r2SCAN+rVV10 run on Cu2Sb-type MnAlGe, biaxially strained by -1% in the (110) plane finished: theoretical band-gap energy = 0.00 eV [measured: unstrained MnAlGe (P4/nmm): band gap 0 eV (metallic, no gap)]
hybrid DFT (HSE06) run on PbO2 (C2/m), +2% uniaxial strain along [010] (remark: doubtful) finished: theoretical minimum direct band gap = 0.968 eV
PET-OMat-S (machine-learned potential) run on cesium gold chloride Cs2AuCl (Fm-3m) finished: atomic volume = 40.0 Å³ per atom
DFT (r2SCAN) run on LaYMo2N6 (Amm2), -2.25% biaxial strain in the (010) plane, other dimensions held finished: min. optical phonon freq. at Γ (imag. as negative) = 87.37 cm-1
hybrid DFT (HSE06) run on ordered Na0.5Li0.5AuF4 (C2/m) (remark: without LO-TO splitting) finished: highest-frequency Γ mode without LO–TO splitting = 619 cm-1
DFT (PBEsol) run on rubidium platinum hydride Rb2PtH4 (I4/mmm) finished: formation enthalpy = -0.42 eV/atom
DFT (PBEsol) run on cesium potassium magnesium selenide CsKMgSe2 (I-4m2) finished: compression modulus = 16 GPa
rigid-ion Morse (force field) run on ordered SrZr0.5Ti0.5O3 (C2/m) finished: min. optical phonon freq. at Γ (imag. as negative) = 21.10 cm-1